{"formula": "monoclinic SrV2O6", "sg": "C2/c", "xc": "PET-OMat-S (machine-learned potential)", "atomic volume [Å³/atom]": 18.7, "experiment": "SrV2O6 (Pnma): volume 12.49 Å³/atom (diffraction)"}
{"formula": "cubic Fe5Rh3", "sg": "Im-3m", "xc": "PET-OMat-S (machine-learned potential)", "atomic volume [Å³/atom]": 13.2}
{"formula": "monoclinic Ag7AuGa2Sb", "sg": "Cm", "xc": "HSE06 hybrid DFT", "atomic volume [Å³/atom]": 18.1}
{"formula": "monoclinic BiIn3Se6", "sg": "P21/m", "xc": "r2SCAN meta-GGA", "atomic volume [Å³/atom]": 28.1}
{"formula": "trigonal MnNi3Zn2", "sg": "P-3m1", "xc": "r2SCAN meta-GGA", "atomic volume [Å³/atom]": 11.8}
{"formula": "Cu3Au-type AuAg3", "xc": "MACE-MPA-0 (machine-learned potential)", "atomic volume [Å³/atom]": 18.0}
{"formula": "rhombohedral RuRh4", "sg": "R-3m", "xc": "DFT (PBEsol)", "atomic volume [Å³/atom]": 13.5}
{"formula": "BaPdTe", "sg": "Fdd2", "xc": "DFT (PBEsol)", "atomic volume [Å³/atom]": 28.4}
{"formula": "tetragonal Ti3MoCu2", "sg": "P4/mmm", "xc": "vdW-DF3-opt2", "atomic volume [Å³/atom]": 14.6}
{"formula": "hexagonal Ca2HfIr3", "sg": "P63/mmc", "xc": "r2SCAN meta-GGA", "atomic volume [Å³/atom]": 19.2}
{"formula": "orthorhombic CoPdPt7", "sg": "Fmm2", "xc": "PET-OMat-S (machine-learned potential)", "atomic volume [Å³/atom]": 15.1}
{"formula": "B4C2SeS", "sg": "I-4", "xc": "DFT (PBEsol)", "atomic volume [Å³/atom]": 9.2}
{"formula": "tetragonal ScZrIr2", "sg": "P4/mmm", "xc": "HSE06 hybrid DFT", "atomic volume [Å³/atom]": 17.1}
{"formula": "monoclinic Sc3Ga4AlAs8", "sg": "Pm", "xc": "PET-OMat-S (machine-learned potential)", "atomic volume [Å³/atom]": 25.8}
{"formula": "tetragonal Ni2PdCd4", "sg": "I4/mmm", "xc": "SOGGA", "atomic volume [Å³/atom]": 15.7}
{"formula": "monoclinic PbSnCdSe3", "sg": "C2", "xc": "DFT (PBEsol)", "atomic volume [Å³/atom]": 25.6}
{"formula": "monoclinic Ta4Ru5Co", "sg": "C2/m", "xc": "DFT (PBEsol)", "atomic volume [Å³/atom]": 14.8}
{"formula": "rhombohedral Cu7Al6", "sg": "R-3m", "xc": "PET-OMat-S (machine-learned potential)", "atomic volume [Å³/atom]": 13.6}
{"formula": "tetragonal LiCuAl2Se4", "sg": "I-42m", "xc": "SCAN+rVV10", "atomic volume [Å³/atom]": 21.8}
{"formula": "monoclinic Ti2Nb3Ru5", "sg": "C2/m", "xc": "DFT (PBEsol)", "atomic volume [Å³/atom]": 14.9}
{"formula": "tetragonal CaPd4In2", "sg": "P42/mnm", "xc": "r2SCAN+rVV10", "atomic volume [Å³/atom]": 19.1}
{"formula": "orthorhombic LuTi2Ir2", "sg": "Fmmm", "xc": "r2SCAN meta-GGA", "atomic volume [Å³/atom]": 18.8}
{"formula": "monoclinic MnBe5Te6", "sg": "Cm", "xc": "HSE06 hybrid DFT", "atomic volume [Å³/atom]": 23.9}
{"formula": "orthorhombic Ti4Mn3Ir", "sg": "Pmmm", "xc": "r2SCAN meta-GGA", "remark": "doubtful", "atomic volume [Å³/atom]": 13.7}
{"formula": "tetragonal ordered MgZr0.5Ti0.5Ni2Bi2", "sg": "I-4", "xc": "r2SCAN meta-GGA", "atomic volume [Å³/atom]": 19.5}
{"formula": "rhombohedral ScInMnMoO6", "sg": "R3", "xc": "PET-OMat-S (machine-learned potential)", "atomic volume [Å³/atom]": 12.4}
{"formula": "rhombohedral ordered Mg0.5Cd0.5S0.5Te0.5", "sg": "R3m", "xc": "PET-MAD-S 1.6+D3(BJ) (machine-learned potential)", "atomic volume [Å³/atom]": 28.4}
{"formula": "hcp Al", "xc": "PET-MAD-S 1.6 (machine-learned potential)", "atomic volume [Å³/atom]": 16.0, "experiment": "Al (Fm-3m): volume 16.60 Å³/atom (diffraction)"}
{"formula": "PtNb2Se6", "sg": "C2/m", "xc": "r2SCAN+D3(BJ)", "atomic volume [Å³/atom]": 22.0}
{"formula": "monoclinic Cu2GeS3", "sg": "Cc", "xc": "r2SCAN meta-GGA", "atomic volume [Å³/atom]": 18.3}
{"formula": "monoclinic ordered Zn1.5Hg0.5V2O7", "sg": "C2", "xc": "DFT (PBEsol)", "atomic volume [Å³/atom]": 12.7}
{"formula": "triclinic Al5GaP5As", "sg": "P1", "xc": "r2SCAN meta-GGA", "atomic volume [Å³/atom]": 20.9}